tetragonal K$_{2}$TaSbO$_{6}$ in #123 was studied in LDA (remark: doubtful: the gap is so narrow that the bands may be inverted), where its electron effective mass m* equals 0.21 m_e. hexagonal zinc sulphide in #186 (starting from P63mc structure 1) was studied in PET-OMat-S (machine-learned potential), where its volume per atom equals 20 Å^3/atom. In the lab, ZnS (8-layer polytype, P63mc) shows a volume of 19.71 Å³/atom (diffraction). Within HSE06, monoclinic Sc$_{2}$Al$_{3}$B$_{3}$N$_{8}$ in #6 (at a pressure of 4 GPa) is found to have a computed energy band gap of 3.5 eV. A nanosheet of SnSSe was studied in PBEsol, where its frequency of the lowest Γ-point optical mode (negative values denote imaginary frequencies) equals 134.6 cm⁻¹. rhombohedral InAl$_{4}$N$_{5}$ in #166 (-2.25% biaxial (0001) strain at constant perpendicular cell length) was studied in AM05, where its harmonic average of the effective mass of holes over crystal directions equals 0.691 m_e, its E(ε) − E(0) equals 19.30 meV/atom and its mean in-plane stress σ$_{∥}$ (positive = tensile) equals -15.85 GPa. hexagonal manganese diboride in #191 was studied in PBE (remark: not the ground state), where its volume per atom equals 8 Å^3/atom. Experimentally, it has a volume of 7.93 Å³/atom (diffraction). tetragonal Hf$_{2}$ZrNb$_{2}$N$_{5}$ in #107 was studied in PBE, where its lattice constant a equals 3.178 Å, its c equals 22.61 Å, its crystal density equals 10.24 g/cm³, its average nearest-neighbor distance equals 2.232 Å, its shortest center-to-vertex distance in the N coordination polyhedron equals 2.206 Å and its distance from nitrogen to the furthest atom in its first coordination sphere equals 2.341 Å. Within rev-vdW-DF2, monoclinic TaSnPt$_{2}$Te$_{8}$ in #10 (+0.75% equibiaxial strain in (001)) is found to have a computed energy band gap of 0.0 eV. Within PET-OMat-S (machine-learned potential), W6CdPbSe6 in P-6 is found to have a volume per atom of 22 Å^3/atom. Within PBE, tetragonal Pr$_{2}$Cr$_{3}$CoGe$_{4}$ in #115 is found to have an enthalpy of formation of -0.4 eV/atom. Within GFN1-xTB (tight binding), a nanosheet of WMoS$_{4}$ (biaxial in-plane strain ε = +2.25%) (remark: without LO-TO splitting) is found to have a highest-frequency Γ mode without LO–TO splitting of 418 cm⁻¹. Within RPBE, half-Heusler TiPtGe (+1% equibiaxial strain in (111)) (remark: without LO-TO splitting) is found to have a highest-frequency Γ mode without LO–TO splitting of 229 cm⁻¹.